With DFT (r2SCAN), we obtain for a Sb-on-Sn substitution (next to 2 S and 4 Se) in a sheet of Sn2GeSSe5 (1 out of 6) a substitution energy E_sub of 0.88 eV.
With r2SCAN+D3(BJ), we obtain for a 2D form of GeSSe (P3m1) (number of layers: 1) a calculated lowest direct bandgap of 1.019 eV.
With DFT (PBE), we obtain for MoPt2Si3 (Pmc21) an electronic density of states near the Fermi level (within about 0.4 eV) of 0.220 states/eV per atom.
With AM05, we obtain for the (11-20) surface of Ta2AsP (P-6m2) (8.3 Å film) a work function Φ of 4.09 eV.
With DFT (PBE), we obtain for a neutral Sc monovacancy in Y2ScInN4 (R-3m) (supercell size: 32 atoms) (remark: doubtful: the moment doesn't fit the electron count, so bands are partly filled on this k-mesh) a calculated maximum gap around the Fermi energy of 1.087 eV and a calculated HOMO-LUMO gap of 0.000 eV.
With rev-vdW-DF2, we obtain for Hf4S5Se3 (Cm) a ΔHf of -1.58 eV per atom.
Calculations on a (100)-oriented surface of Si4C (I-4m2) (thickness t = 3.5 Å) with DFT (r2SCAN) (remark: doubtful: it includes the strain energy of another functional's geometry) yield an E_surf of 1.03 J m⁻².
Calculations on TiMoGe2Si2 (C2) with PET-MAD-S 1.6 (machine-learned potential) yield a volume per atom of 14.3 A^3/atom.
With SevenNet-0 (machine-learned potential), we obtain for a neutral Cu monovacancy in LaCu2 (P6/mmm) (in the lanthanum-rich limit, using a cell of 36 atoms) a formation energy E_f of 0.32 eV.
Experiment gives Ag (Fm-3m) a volume of 17.06 Å³/atom (diffraction). Calculations on Ag (silver) (R-3m) with MACE-MPA-0 (machine-learned potential) yield a volume per atom of 18.0 A^3/atom.
With PBE+D3, we obtain for a Zn-on-Al substitution in GaAlN2 (Pmc21) (1 out of 8) (remark: doubtful: the moment doesn't fit the electron count, so bands are partly filled on this k-mesh) a total magnetization of the cell of 0.734 μ_B and a largest local spin magnetic moment μ_spin of 0.093 μ_B.
Calculations on the (11-20) surface of InGaAlAs3 (P3m1) (6.2 Å film) with hybrid DFT (HSE06) yield an ionisation energy of 5.54 eV.